LaS (lanthanum monosulphide) (space group P6_3/mmc) by PBEsol (remark: doubtful) -> average DOS within approximately ±0.2 eV of the Fermi level 0.697 states/eV per atom
kotulskite (palladium monotelluride) (space group P6_3/mmc) by r2SCAN -> resistivity–mean free path product in the basal plane 13.40 10⁻¹⁶ Ω m², ρ × λ parallel to the c axis 7.076 10⁻¹⁶ Ω m²
3R-CaSi2 (space group R-3m) by PBEsol (remark: doubtful: the k-mesh, or the interpolation on it, may be too coarse) -> total EPC strength λ 0.166
zinc-blende boron monoarsenide, ε_[001] = +2.4%, uniaxial by GFN1-xTB (tight binding) -> volume per atom 13 A^3/atom [measured: unstrained BAs (F-43m): volume 13.63 Å³/atom (diffraction)]
zinc-blende Si0.5Ge0.5, 2 GPa by PBE0 -> theoretical band-gap energy 1.8 eV [measured: Si0.5Ge0.5 (alloy, amorphous): optical gap 1.43 eV (film, hydrogenated a-Si,Ge:H, about 50 at.% Ge, magnetron sputtered, Tauc plot)]
AlBN2 (space group P-4m2) by PBE -> θD from the mean sound velocity 1192 K
ordered Ge0.25Si0.75 (space group Fmm2) by r2SCAN -> largest Ge–ligand distance in the first coordination shell 2.429 Å
intermetallic Au2BiSn (space group P-6m2) by PBE -> average DOS within approximately ±0.2 eV of the Fermi level 0.460 states/eV per atom
BaGaGeH (space group P3m1) by r2SCAN -> ΔHf -0.6 eV atom⁻¹
Hf2ZrCN2 (space group P-3m1) by LDA -> ΔHf -1.8 eV atom⁻¹
zinc-blende ZnS (space group F-43m), ε_biax = +2.4% in the (001) plane by PBE -> orientationally averaged effective hole mass (harmonic average) 0.368 m0 [measured: unstrained ZnS (zincblende, F-43m): hole mass 0.59 m_e (300 K)]
T2-MgAl2C2 (space group P-3m1), +1.6% biaxial strain in the (11-20) plane by SCAN (remark: doubtful) -> orientationally averaged effective hole mass (harmonic average) 0.601 m0
intermetallic WMo2 (space group P-3m1) by r2SCAN -> resistivity–mean free path product in the basal plane 7.505 10⁻¹⁶ Ω m², ρ × λ parallel to the c axis 7.102 10⁻¹⁶ Ω m²
rutile plumbic oxide by PBEsol -> volume per atom 14 A^3/atom [measured: volume 13.88 Å³/atom (diffraction)]
HfZrCSi (space group P4/mmm) by PBE -> volume per atom 16 A^3/atom
BeCdSeTe (space group Pmm2) by r2SCAN -> volume per atom 25 A^3/atom